clausthalite (PbSe) | r²SCAN | length of lattice vector a 6.178 Å; vs measured: a = 6.124 Å
HfTi3N4 (space group Cmmm) | GGA-PBEsol | length of lattice vector a 6.054 Å | lattice parameter b 8.579 Å | c 3.040 Å
Al3Sn (space group I4/mmm) | r²SCAN | length of lattice vector a 4.226 Å | c 8.412 Å
ScGa2Al3N6 (space group P1) | r²SCAN | length of lattice vector a 3.193 Å | lattice parameter b 5.115 Å | c 8.501 Å | density 4.255 g cm⁻³ | nearest-neighbor distance averaged over all atoms 1.909 Å | average distance between Sc and its 4 nearest neighbours 2.072 Å
ordered MgSn0.5Si0.5N2 (space group I-4), Bi substitutional on Mg (site 2 of 2), site fraction 1/8 | GGA-PBE | length of lattice vector a 4.849 Å | c 8.829 Å | mean distance between the dopant and its 4 nearest neighbours 2.385 Å | atomic volume change ΔΩ/Ω_0 4.014 %
ordered Hf0.5Ti0.5GeSi (space group F222) | GGA-PBE | length of lattice vector a 5.043 Å | lattice parameter b 8.627 Å | c 8.914 Å | density 7.327 g cm⁻³ | nearest-neighbor distance averaged over all atoms 2.649 Å | shortest interatomic distance 2.638 Å
ordered LiMg0.75Cd0.25 (space group R-3m), Au substitutional on Mg (14-fold site), 16.7% Au substitution | DFT-LDA | length of lattice vector a 4.577 Å | c 22.54 Å | mean distance between the dopant and its 14 nearest neighbours 2.938 Å | atomic volume change ΔΩ/Ω_0 -4.960 %
PbSb2O3S3 (space group Cm) | r²SCAN | length of lattice vector a 5.887 Å | lattice parameter b 9.908 Å | c 5.886 Å
SnReS4 (space group P-6m2), Sb substitutional on S (next to 3 Re), site fraction 1/16 | PBE+D3(BJ) | length of lattice vector a 3.423 Å | c 11.69 Å | mean distance between the dopant and its 3 nearest neighbours 2.790 Å | atomic volume change ΔΩ/Ω_0 0.723 %
CsCdBr3 (space group P6_3/mmc) | GGA-PBEsol | length of lattice vector a 7.620 Å | c 6.704 Å; vs measured: a = 7.675, c = 6.722 Å (X-ray diffraction)
ordered GaSe0.75S0.25 (space group P3m1), Si substitutional on Ga (site 3 of 4), 6.25% Si substitution | PBE+D3(BJ) | length of lattice vector a 3.739 Å | c 15.70 Å | mean distance between the dopant and its 4 nearest neighbours 2.390 Å | atomic volume change ΔΩ/Ω_0 -0.655 %
FeB-type TiSi | DFT-LDA | length of lattice vector a 6.408 Å | lattice parameter b 3.594 Å | c 4.928 Å | density 4.445 g cm⁻³ | nearest-neighbor distance averaged over all atoms 2.450 Å | shortest interatomic distance 2.377 Å; vs measured: a = 6.55, b = 3.64, c = 4.99 Å (published cell of synthetic TiSi, on the paper's own axes), density = 4.34 g/cm³ (FeB type)
Mg4Zn3O7 (space group R-3m) | GGA-PBE | length of lattice vector a 3.031 Å | c 52.02 Å
Ca6Pb2NSe (space group Fm-3m), S substitutional on Se, site fraction 1/4 | GGA-PBEsol | length of lattice vector a 10.23 Å | mean distance between the dopant and its 6 nearest neighbours 2.706 Å | atomic volume change ΔΩ/Ω_0 -1.027 %
ordered W0.5Mo0.5S1.5Te0.5 (space group P3m1), As substitutional on Te (next to 3 Mo), 16.7% As substitution | PBE+D3(BJ) | length of lattice vector a 3.220 Å | c 24.86 Å | mean distance between the dopant and its 3 nearest neighbours 2.583 Å | atomic volume change ΔΩ/Ω_0 -1.240 %
LiAuSn2 (space group P-3m1), Cd substituting for Li, 1 in 9 | r²SCAN | length of lattice vector a 4.382 Å | c 5.538 Å | mean distance between the dopant and its 8 nearest neighbours 2.991 Å | atomic volume change ΔΩ/Ω_0 0.961 %
In2SSe2, Pb substituting for In (next to 1 S and 3 Se) in a sheet, 25% Pb | GGA-PBEsol | length of lattice vector a 3.914 Å | lattice parameter b 6.808 Å | separation of the outermost nuclei along the surface normal 6.582 Å | mean distance between the dopant and its 4 nearest neighbours 2.808 Å | ΔA_atom/A_atom 0.770 %
Nb2CAl (space group R-3m), P substitutional on C, site fraction 1/7 | GGA-PBE | length of lattice vector a 3.173 Å | c 21.15 Å | mean distance between the dopant and its 6 nearest neighbours 2.349 Å | atomic volume change ΔΩ/Ω_0 3.045 %
LiTi2O4 (space group I41/amd) | GGA-PBE | length of lattice vector a 5.975 Å | c 8.448 Å
ordered MgS0.5Te0.5 (space group Cm), Bi substitutional on Te (site 1 of 2), 12.5% Bi substitution | GGA-PBE | length of lattice vector a 15.87 Å | lattice parameter b 4.269 Å | c 7.561 Å | mean distance between the dopant and its 4 nearest neighbours 2.829 Å | atomic volume change ΔΩ/Ω_0 0.483 %
PtPdNi2Si4 (space group Pm) | GGA-PBE | length of lattice vector a 5.398 Å | lattice parameter b 3.486 Å | c 5.867 Å
η-Hf3N2 (space group R-3m) | GGA-PBE | length of lattice vector a 3.218 Å | c 23.33 Å; vs measured: a = 3.206, c = 23.26 Å (ε, X-ray powder diffraction)
KHgAs (space group P6_3/mmc) | r²SCAN | length of lattice vector a 4.562 Å | c 9.950 Å; vs measured: a = 4.506, c = 9.976 Å (diffraction)
Si5C2Ge3 (space group C2) | GGA-PBE | length of lattice vector a 11.39 Å | lattice parameter b 5.158 Å | c 8.057 Å